First-principles data

## TiS (titanium monosulfide) in P-6m2
optB88-vdW results
density of states within about 0.2 eV of the Fermi level: 0.228 states/eV per atom
mean Fermi velocity: 2.104 10⁵ m/s

## L10 PtZn
optB88-vdW results
lowest optical phonon at the zone centre (negative if imaginary): 144.3 cm⁻¹

## BeCuS2 in P-4m2
PET-OMat-S (machine-learned potential) results
lowest optical phonon at the zone centre (negative if imaginary): 134.0 cm⁻¹

## alpha-germanium telluride, -1% biaxial strain parallel to (0001)
GGA-PBEsol results
volume: 25.9 Å³/atom
observed: unstrained GeTe (Fm-3m): volume = 27.16 Å³/atom (diffraction)

## NaBiS2 (sodium bismuth sulfide) in R-3m
HSE06@PBE results
theoretical band gap: 2.13 eV
observed: NaBiS2 (alloy, Fm-3m): band gap = 1.4 eV (nanostructure, optical absorption)

## BeCl2 in P3121
GGA-PBEsol results
remark: doubtful
Poisson's ratio (Hill average): 0.231

## ZnSe (zinc selenide), uniaxially strained by -2% along [111]
HSE06@PBE results
theoretical smallest direct gap: 2.323 eV
observed: unstrained ZnSe (F-43m): band gap = 2.8 eV (bulk)

## cubic rhenium trioxide, uniaxially strained by -2.25% along [110]
GGA-PBE results
remark: doubtful
density of states within about 0.2 eV of the Fermi level: 0.217 states/eV per atom

## L10 AuCu in P4/mmm, +1.5% biaxial strain parallel to (001)
PET-OMat-S (machine-learned potential) results
energy relative to the unstrained cell: 0.692 meV/atom
mean in-plane stress, positive in tension: 0.442 GPa

## AlIn2Sb3 in I-4m2
HSE06@PBE results
theoretical band gap: 0.87 eV

## C15 CaAl2 in Fd-3m
LAK results
theoretical band gap: 0.00 eV

## rock-salt calcium selenide in Fm-3m, -1% biaxial strain parallel to (001)
PBE0 results
theoretical band gap: 3.58 eV
observed: unstrained CaSe (Fm-3m): band gap = 3.85 eV